{"compound": "Na₈SeS₃", "space_group": "Pm3̄m, No. 221", "method": "GGA-PBE", "remark": "without LO-TO splitting", "top optical phonon [cm⁻¹]": 242}
{"compound": "Ni₂ZrO₄", "space_group": "C2/c, No. 15", "method": "PBE+U", "net moment [μB per atom]": 0.00}
{"compound": "Ga₂Al₃NAs₄", "space_group": "I4̄m2, No. 119", "method": "LDA", "hole mass (harmonic mean over directions) [m_e]": 0.125}
{"compound": "NiCu4", "space_group": "C2/m", "system": "+1.5% biaxial strain in the (001) plane", "method": "EAM (force field)", "energy relative to the unstrained cell [meV/atom]": 2.785, "mean in-plane stress, positive in tension [GPa]": 2.417}
{"compound": "Nb₂Cd₃Sb₄", "space_group": "P4̄3m, No. 215", "method": "GGA-PBEsol", "energy of formation [eV per atom]": 0.30}
{"compound": "wurtzite indium(III) nitride", "method": "PBE0", "theoretical band gap [eV]": 1.35, "expt.": "band gap = 0.7 eV (approximate)"}
{"compound": "Sc₂Ge₂Te₅", "space_group": "P3̄m1, No. 164", "system": "ε_[112̄0] = +1%, uniaxial", "method": "LDA", "theoretical band gap [eV]": 0.61}
{"compound": "LaZn₂", "space_group": "P6/mmm, No. 191", "method": "GGA-PBEsol", "lattice constant a [Å]": 4.605, "lattice constant c [Å]": 3.506, "density [g/cm³]": 6.953, "mean distance to the nearest neighbour [Å]": 2.834, "shortest distance from La to its first shell of neighbours [Å]": 3.185, "longest distance from La to its first shell of neighbours [Å]": 3.506}
{"compound": "Fe₃Si₃P", "space_group": "Pnma, No. 62", "method": "GGA-PBE", "net moment [μB per atom]": 0.25}
{"compound": "Sc3AlN4", "space_group": "C2/m", "method": "GGA-PBEsol", "mean distance from the Al site to its 6 nearest neighbours [Å]": 2.135}
{"compound": "ε-iron monosilicide", "method": "GGA-PBEsol", "longitudinal speed of sound in a polycrystal [km/s]": 8.211, "transverse speed of sound in a polycrystal [km/s]": 4.786, "elastic Debye temperature [K]": 717.4, "expt.": "Debye temperature = 690 K (from elastic constants, ultrasonic elastic constants)"}
{"compound": "La₄MgOS₆", "space_group": "P6₃mc, No. 186", "system": "keeping the La₄MnOS₆ lattice", "method": "GGA-PBE", "remark": "without LO-TO splitting", "top optical phonon [cm⁻¹]": 366}
{"compound": "TiSn₂S₃Se₃", "space_group": "P3m1, No. 156", "system": "-1.6% (0001) biaxial strain", "method": "vdW-DF", "volume [Å³ per atom]": 25.6}
{"compound": "potassium iodide", "space_group": "Pm3̄m, No. 221", "system": "+2.4% (110) biaxial strain", "method": "PET-OMAD-S+D3(BJ) (machine-learned potential)", "energy relative to the unstrained cell [meV/atom]": 3.678, "mean in-plane stress, positive in tension [GPa]": 0.647}
{"compound": "AgLiZnS₂", "space_group": "I4̄m2, No. 119", "method": "PET-OMat-S (machine-learned potential)", "energy of formation [eV per atom]": -0.50}
{"compound": "dicopper tin trisulfide", "space_group": "Cm, No. 8", "system": "ordered Imm2 structure", "method": "GGA-PBE", "energy relative to the Cc order [meV/atom]": -0.459}